DFT results

[PBEsol] kesterite Cu2ZnSnSe4, under an applied pressure of 3 GPa (remark: without LO-TO splitting): top zone-centre optical mode = 237 cm-1; vs experimental value: Cu2ZnSnSe4 (I-4) at ambient pressure: highest zone-centre phonon 236 cm⁻¹ (powder, Raman)